[AM05] Ce1 In5 Rh1 [P4/mmm, no. 123]: length of lattice vector a = 4.629 angstrom, length of lattice vector c = 7.431 angstrom; vs experimental value: a = 4.656, c = 7.542 Å (single crystal, single-crystal diffraction)
[PBE0] Ag1 La1 Sb2 [P4/nmm, no. 129]: length of lattice vector a = 4.386 angstrom, length of lattice vector c = 11.041 angstrom; vs experimental value: a = 4.391, c = 10.848 Å (tetragonal ZrCuSi2-type, powder XRD)